DFT results

r2SCAN gives AgCu4NiBi2 in Pm a volume of 16.5 Å³/atom.

SevenNet-0 (machine-learned potential) gives ZrCoSi in Pnma (+1.2% biaxial strain in the (010) plane) a volume of 15.0 Å³/atom.

r2SCAN predicts that La2Ru3Pd4 in Fmmm has a volume of 18.3 Å³/atom.

r2SCAN predicts that CsNa2AsO4 in I-42m has a volume of 16.9 Å³/atom.

r2SCAN+D3(BJ) gives YAlCl6 in C2 (+2% biaxial strain in the (001) plane) a volume of 26.6 Å³/atom.

HSE06 predicts that Hf2WPt in P4/mmm has a volume of 18.2 Å³/atom.

SCAN+rVV10 gives AuIn2 in Fm-3m a volume of 22.4 Å³/atom. In experiments on AuIn2 (Fm-3m), the volume is 22.91 Å³/atom (diffraction).

PET-OMAD-S (machine-learned potential) predicts that Nb3Ru2Mo2 in R-3m has a volume of 15.6 Å³/atom.

MACE-MPA-0 (machine-learned potential) gives Ru7Cu in Fm-3m a volume of 13.8 Å³/atom.

r2SCAN gives Sr3Sc4O9 in R3 a volume of 13.8 Å³/atom.

r2SCAN gives Mn3B in Pnma a volume of 11.8 Å³/atom.

r2SCAN predicts that In4BN2As3 in R3m has a volume of 20.1 Å³/atom.

PBEsol gives HgMg2Zn2SeTe4 in Cm (+2% biaxial strain in the (010) plane) a volume of 30.8 Å³/atom.

PBEsol predicts that In2BiSbO8 in Immm has a volume of 12.9 Å³/atom.

PET-OMAD-S (machine-learned potential) gives In5Al3N4As4 in R3m a volume of 19.3 Å³/atom.

rev-vdW-DF2 gives Al2NP in R3m (biaxial ε∥ = +1.6%, (10-10) plane) a volume of 15.5 Å³/atom.

PBEsol gives AgPS in Pnma a volume of 20.1 Å³/atom.

rVV10 gives Zr5Se6Te4 in P-3m1 (biaxial ε∥ = +1%, (0001) plane) a volume of 28.5 Å³/atom.

PET-MAD-S 1.6 (machine-learned potential) gives anti-Ruddlesden–Popper Ca4As2O in I4/mmm a volume of 22.6 Å³/atom.

r2SCAN+D3(BJ) gives AlGa3Te3Se in Cm (biaxial ε∥ = -0.5%, (001) plane) a volume of 28.7 Å³/atom.

PBEsol predicts that SrPdSn2 in Cmcm has a volume of 25.6 Å³/atom.

PBEsol gives CePtIn2 in Cmcm a volume of 21.9 Å³/atom.

r2SCAN predicts that YGaBr6 in Fm-3m has a volume of 37.4 Å³/atom.

rVV10 predicts that C10H14O4Pt in P-1 has a volume of 9.2 Å³/atom. In the lab, it shows a volume of 9.54 Å³/atom (200 K, diffraction).

EAM (force field) gives R-phase NiTi in P-3 (under uniaxial strain of -1% in the [0001] direction) (remark: doubtful) a volume of 14.1 Å³/atom. Experiment gives unstrained NiTi (P-3) a volume of 13.66 Å³/atom (diffraction).

rVV10 gives SiHBr3 in P63 (at 8 GPa) a volume of 21.0 Å³/atom.

EAM (force field) gives Fe6Pt5Ni in Immm (biaxial ε∥ = +2%, (100) plane) a volume of 12.6 Å³/atom.

PBEsol predicts that L10 AuCu in P4/mmm (-3% biaxial strain in the (100) plane) has a volume of 14.1 Å³/atom. When unstrained AuCu (P4/mmm) is measured, the volume is 14.39 Å³/atom (diffraction).

MACE-MPA-0 (machine-learned potential) predicts that Er3GaO in Pm-3m has a volume of 20.4 Å³/atom.

SG4 gives In4NP2As in Pm (biaxial ε∥ = -2%, (100) plane) a volume of 22.4 Å³/atom.

PET-OMat-S (machine-learned potential) predicts that Ti5Ir4Al in P4/mmm has a volume of 15.4 Å³/atom.

rVV10 gives W2VS5Te in P3m1 a volume of 19.5 Å³/atom.